perovskite DyCoO3: calculated and measured properties

Volume
- measured: 10.35 Å³/atom (diffraction)
- calculated, PBE+U: 10.46 Å³/atom
- calculated, r²SCAN: 10.17 Å³/atom
- calculated, r2SCAN+U: 10.2 Å³/atom